Simulation summary

With r2SCAN+rVV10, we obtain for PdCO3 (space group Pnma) a cell volume per atom of 11.8 Å^3/atom.

With HSE06 hybrid DFT, we obtain for MgVO2 (space group R-3m) a cell volume per atom of 9.6 Å^3/atom.

With r2SCAN meta-GGA, we obtain for Ce3Nb2Si3 (space group P63/mcm) a cell volume per atom of 20.4 Å^3/atom.

Calculations on NiPt (space group P63/mmc) with r2SCAN meta-GGA yield a cell volume per atom of 13.3 Å^3/atom.

Calculations on Th2O2S (space group P-3m1) with r2SCAN meta-GGA yield a cell volume per atom of 18.2 Å^3/atom.

With HSE06 hybrid DFT, we obtain for La2O2(SeO4) (space group C2/c) a cell volume per atom of 14.4 Å^3/atom.

Calculations on Ta2BC (space group Cmcm) with r2SCAN meta-GGA yield a cell volume per atom of 11.3 Å^3/atom.

Calculations on willemite (zinc silicate) with r2SCAN meta-GGA yield a cell volume per atom of 12.4 Å^3/atom. Experimentally, it has a volume of 12.42 Å³/atom (diffraction).

With r2SCAN meta-GGA, we obtain for FeScTe (space group F-43m) a cell volume per atom of 19.4 Å^3/atom.

With r2SCAN meta-GGA, we obtain for Y2PaRu (space group Pnma) a cell volume per atom of 27.2 Å^3/atom.

Calculations on CsAg2I3 (space group P21) with r2SCAN meta-GGA yield a cell volume per atom of 38.4 Å^3/atom. Measurements on CsAg2I3 (Pnma) find a volume of 39.52 Å³/atom (diffraction).

With r2SCAN meta-GGA, we obtain for indium antimonate (space group P2/c) a cell volume per atom of 12.1 Å^3/atom.

Calculations on KNbTe2 (space group P-6m2) with r2SCAN+rVV10 yield a cell volume per atom of 27.8 Å^3/atom.

Calculations on pyrochlore Gd2Pt2O7 with BEEF-vdW yield a cell volume per atom of 12.8 Å^3/atom.

Calculations on Cs2Pd3Te4 (space group Fmmm) with r2SCAN+rVV10 yield a cell volume per atom of 32.7 Å^3/atom.

Calculations on Fe6Ge2P (space group P-62m) with r2SCAN meta-GGA yield a cell volume per atom of 12.0 Å^3/atom.

With r2SCAN meta-GGA, we obtain for CdBeS2 (space group I-42d) a cell volume per atom of 19.0 Å^3/atom.

Calculations on α-germanium monosulfide with optB86b-vdW yield a cell volume per atom of 20.7 Å^3/atom. Experimentally, it has a volume of 20.48 Å³/atom (diffraction).

Calculations on Sc2Al2S2F7 (space group I4/mmm) with r2SCAN meta-GGA yield a cell volume per atom of 14.1 Å^3/atom.

With r2SCAN+D4, we obtain for BiV2Te3I (space group P3m1) a cell volume per atom of 29.6 Å^3/atom.

With r2SCAN meta-GGA, we obtain for Sc5As4Se (space group R3m) a cell volume per atom of 20.7 Å^3/atom.

With r2SCAN meta-GGA, we obtain for magnesium orthotellurate (space group R3) a cell volume per atom of 10.6 Å^3/atom.

Calculations on Na2GeSe3 (space group Cmc21) with r2SCAN+rVV10 yield a cell volume per atom of 28.3 Å^3/atom.

Calculations on Be3InBP4 (space group P-43m) with r2SCAN meta-GGA yield a cell volume per atom of 16.1 Å^3/atom.